SCAN+rVV10 gives orthorhombic In₅PAs₃Sb (No. 44) a volume of 28.7 Å³/atom.

r2SCAN predicts that HfZrMoN3 (P63mc) has a volume of 11.2 Å³/atom.

OFR2 gives trigonal Ti₂Si₃C₅ (No. 156) a volume of 11.5 Å³/atom.

SCAN gives LaSH (P-6m2) a volume of 18.3 Å³/atom.

HISS predicts that LaRh2PtB (P4/mmm) has a volume of 15.6 Å³/atom.

OFR2 predicts that trigonal Y₃PdAg₂ (No. 164) has a volume of 22.3 Å³/atom.

LDA predicts that SnGe3SSe3 (R3m) has a volume of 21.8 Å³/atom.

As measured, RuS2 (Pa-3) has a volume of 14.72 Å³/atom (diffraction). r2SCAN gives laurite (RuS₂) a volume of 14.9 Å³/atom.

PBEsol gives trigonal BaLaPd₂Ga₂ (No. 164) a volume of 23.9 Å³/atom.

MACE-MPA-0+D3(BJ) (machine-learned potential) gives monoclinic Te₄O₄SeS₃ (No. 8) a volume of 20.2 Å³/atom.

optB86b-vdW predicts that tetragonal CaLiBi (No. 139) has a volume of 27.2 Å³/atom.

HSE06 gives tetragonal CdTaN₂ (No. 141) a volume of 11.7 Å³/atom.

HSE06 gives trigonal CoNiCuGa₂ (No. 156) a volume of 13.2 Å³/atom.

LDA gives tetragonal SrNiGe₃ (No. 107) a volume of 18.0 Å³/atom.

Experimentally, unstrained IrO2 (P42/mnm) has a volume of 10.68 Å³/atom (diffraction). SevenNet-0 (machine-learned potential) predicts that IrO2 (P42/mnm) (-1% uniaxial strain along [110]) has a volume of 10.9 Å³/atom.

PBEsol gives cubic Hf₃In (No. 223) (at 6 GPa) a volume of 20.0 Å³/atom.